| Formula | Space group | System | Method | Remark | Result | expt. |
|---|---|---|---|---|---|---|
| Zr2HfN | P6_3/mmc, hexagonal | with the lattice vectors of Zr2TiN | r2SCAN | - | density of states within about 0.2 eV of the Fermi level 0.759 states/eV per atom | - |
| Ru2Pt | P-6m2, hexagonal | - | HSE06 | - | theoretical band gap 0.0 eV | - |
| Pt2AgAu5 | I4/mmm, tetragonal | ε = -3% along [110], all other strain components zero | PET-OMAD-S (machine-learned potential) | - | energy relative to the unstrained cell 9.937 meV/atom; uniaxial stress, positive in tension -6.817 GPa | - |
| CdInSbSe | R3m, rhombohedral | - | HISS | - | theoretical band gap 0.7 eV | - |
| Sc3Pt2Ga | P4/mmm | - | r²SCAN+SOC | - | density of states within about 0.2 eV of the Fermi level 0.477 states/eV per atom | - |
| AgAuN4Te2 | P-1, triclinic | - | LDA | - | formation energy 0.1 eV/atom | - |
| Rb3BAs2 | C2/c | at 3 GPa | GW (G0W0 from PBEsol) | - | theoretical band gap 2.8 eV | - |
| dicalcium silicate (Ca2SiO4) | Fddd, orthorhombic | - | MS0 | - | formation energy -3.2 eV/atom | Ca2SiO4 (phase not stated): formation enthalpy = -538 kcal/mol (298 K) |
| SnHfO3 | P2_1/m, monoclinic | - | PET-OMat-S (machine-learned potential) | without LO-TO splitting | highest zone-center phonon 652 cm-1 | - |
| Pb4HgTeSe4 | I4/m, tetragonal | - | HSE06 | - | theoretical band gap 0.0 eV | - |
| CaLaCdCu | F-43m, cubic | - | LDA | - | density of states within about 0.2 eV of the Fermi level 0.738 states/eV per atom; mean Fermi velocity 3.858 10⁵ m/s; shear modulus (Hill average) 21.70 GPa; Young's modulus (Hill average) 57.55 GPa; elastic constant C11 77.94 GPa; elastic constant C12 43.70 GPa | - |
| phosphorus trichloride (PCl3) | P6_3, hexagonal | at p = 0.5 GPa | r²SCAN+D3(BJ) | - | volume 28 Å³/atom | - |
| YTi2InC | P4/mmm, tetragonal | - | r2SCAN | - | volume 18 Å³/atom | - |
| AuCuIn4 | P4/mmm, tetragonal | - | BEEF-vdW | - | volume 24 Å³/atom | - |
| Ag2VPO6 | C2/m, monoclinic | - | PBEsol | - | lowest optical phonon at the zone centre (negative if imaginary) 14.22 cm⁻¹; mean electronic relative permittivity 5.341; long-wavelength refractive index (mean over directions) 2.311 | - |
| Ni7Ag | Fm-3m, cubic | - | r2SCAN | - | formation energy 0.2 eV/atom | - |
| PbMg2SeTe2 | Cm, monoclinic | - | MACE-MPA-0 (machine-learned potential) | - | volume 36 Å³/atom | - |
| Cu2CdSiS2Te2 | Fmm2, orthorhombic | - | HISS+SOC | - | theoretical band gap 1.5 eV | - |
| Ra4As3PH4 | R3m | - | PBEsol | doubtful | static dielectric constant 16 | - |
| Ir4Cu3 | R3, rhombohedral | - | r2SCAN | - | density 17.20 g/cm³; mean distance to the nearest neighbour 2.616 Å; lattice constant a 6.999 Å; lattice constant c 6.548 Å; mean distance from the Ir site to its 12 nearest neighbours 2.656 Å | - |
| InGaAsBi | P-4m2, tetragonal | - | HSE06 | - | theoretical band gap 0.0 eV | - |
| MnPtBr6 | R-3, rhombohedral | - | r2SCAN | doubtful | hole mass (harmonic mean over directions) 1.744 m_e | - |
| CdHgZn2Se4 | Amm2, orthorhombic | - | PBEsol | - | volume 25 Å³/atom | - |
| W2C3 | P6_3/mmc, hexagonal | with the lattice vectors of W2N3 | rVV10 | - | theoretical band gap 0.0 eV | - |
| BeCd2S2Se | I-4m2, tetragonal | - | PBEsol | - | bulk modulus 67 GPa | - |
| Sn2GeSi | Pmm2, orthorhombic | -0.75% [010] uniaxial strain | HSE06 | - | theoretical band gap 0.0 eV | - |
| sodium ozonide (NaO3) | P2_1, monoclinic | -0.5% [001] uniaxial strain | PBEsol | without LO-TO splitting | highest zone-center phonon 1066 cm-1 | - |
| Zr4NbV3W4 | P2/m, monoclinic | - | PET-OMAD-S (machine-learned potential) | - | volume 17 Å³/atom | - |
| tellurium (Te) | P3_121, trigonal | - | PBEsol | without LO-TO splitting | highest zone-center phonon 126 cm-1 | highest zone-centre phonon = 141.2 cm⁻¹ (powder, Raman) |
| AlTiSiN | P63mc | - | MS2 | doubtful: it includes the strain energy of another functional's geometry | formation energy -0.4 eV/atom | - |
| LaCuPt2Zn2 | Cccm, orthorhombic | - | LDA | doubtful: it includes the strain energy of another functional's geometry | formation energy -0.6 eV/atom | - |
| KNa2BiBr6 | R3, rhombohedral | - | PBEsol | - | volume 33 Å³/atom | - |